formula; space group; system; theory; remark; ΔHf [eV/atom]; lab value
AgNb3Ta2; Cmmm; -; r2SCAN+rVV10; -; 0.15; -
In2Ti5; C2/m; -; PBEsol; -; -0.17; -
ordered RbTa0.25Nb0.75N2; P-4; -; SevenNet-l3i5 (machine-learned potential); -; -0.83; -
C3H5NSe2; P-1; -; r2SCAN+D3(BJ); -; -0.02; -
Co2B3; P63/mmc; -; r2SCAN; -; -0.05; -
CaNiOS; Cmc21; -; r2SCAN; -; -1.68; -
Ta2LaGe2; I4/mmm; -; HSE06; doubtful: it includes the strain energy of another functional's geometry; -0.64; -
AlRh2Ti; P4/mmm; -; BLYP; doubtful: it includes the strain energy of another functional's geometry; -0.92; -
NbCu4; I4/m; -; HSE06; -; 0.18; -
KRb2As; P63/mmc; -; MACE-MPA-0 (machine-learned potential); -; -0.29; -
Li5Cd; P-62m; -; vdW-DF2; doubtful: it includes the strain energy of another functional's geometry; -0.16; -
In2PbZrO6; R3; -; PBEsol; -; -2.04; -
CaGeS2O8; R-3m; -; LDA; -; -1.96; -
Pb2CdS2Se; C2/m; -; SOGGA; doubtful: it includes the strain energy of another functional's geometry; -0.48; -
SiO2; I41/amd; starting from the anatase phase; HSE06; doubtful: it includes the strain energy of another functional's geometry; -2.70; SiO2 (P3221): formation enthalpy = -910.6 kJ/mol (298.15 K, CODATA key value)
ordered Zr1.5Ti0.5HfGe2; Amm2; -; PET-MAD-S 1.6 (machine-learned potential); -; -0.82; -
SnHfSe2Te2; Pm; -; SCAN; doubtful: it includes the strain energy of another functional's geometry; -0.67; -
C6H14Fe2N4O4Se2; P-1; -; r2SCAN+D3(BJ); -; -0.22; -
BiPtBaO6; P-31m; -; PBEsol; -; -1.28; -
AgBiTe2; R3m; -; optPBE-vdW; -; -0.02; -
Sn4PbS2Te3; I4/mmm; -; r2SCAN; -; -0.30; -
Cd3Sn3SSe5; P3m1; -; PET-OMat-S (machine-learned potential); -; -0.42; -
MgGeTl2In2O8; Cm; -; BLYP; doubtful: it includes the strain energy of another functional's geometry; -1.31; -
Pb5Si4C3; Pm; -; HSE06; doubtful: it includes the strain energy of another functional's geometry; 0.75; -